Task: estimate the r²SCAN shifted to the HSE06 gap result for Mg2TaNi3Sb3 (Cc).
Answer: refractive index at 589 nm (at 22° from a) 3.95, refractive index at 589 nm (along b) 4.38 and refractive index at 589 nm (at 41° from c) 4.35

Q: What does r²SCAN shifted to the HSE06 gap give for Pb2ZrTiO6 (PZT 50/50) (Cc)?
A: The refractive index at 589 nm (at 31° from a) is 2.39, the refractive index at 589 nm (at 32° from c) is 2.47 and the refractive index at 589 nm (along b) is 2.49.
Measurements on PbZr0.5Ti0.5O3 (alloy, P4mm) find a refractive index of 2.54 (film, ellipsometry at 633 nm).

Task: estimate the r²SCAN+rVV10 shifted to the HSE06 gap result for KIn2Sn2Br7 (Imm2).
Answer: refractive index at 589 nm (along a) 3.12, refractive index at 589 nm (along b) 2.77 and refractive index at 589 nm (along c) 2.97

Q: What does r²SCAN+U shifted to the HSE06 gap give for CuFe(PO4)2 (R3)?
A: The refractive index at 589 nm (across c) is 1.68 and the refractive index at 589 nm (along c) is 1.79.

Task: estimate the r²SCAN+rVV10 shifted to the HSE06 gap result for KTlAl2Cl8 (R-3).
Answer: refractive index at 589 nm (across c) 1.71 and refractive index at 589 nm (along c) 1.72

Task: estimate the r²SCAN shifted to the HSE06 gap result for K2TlBO3 (Pmmn).
Answer: refractive index at 589 nm (along a) 1.98, refractive index at 589 nm (along b) 1.82 and refractive index at 589 nm (along c) 1.91

Q: What does r²SCAN+U shifted to the HSE06 gap give for LaCeO2Cl2 (P4mm)?
A: The refractive index at 589 nm (across c) is 1.96 and the refractive index at 589 nm (along c) is 1.93.

Task: estimate the r²SCAN+rVV10 shifted to the HSE06 gap result for C7H15B10CoS2 (P-1).
Answer: refractive index at 589 nm (at 42° from a) 1.90, refractive index at 589 nm (at 53° from b) 1.97 and refractive index at 589 nm (at 40° from b) 2.14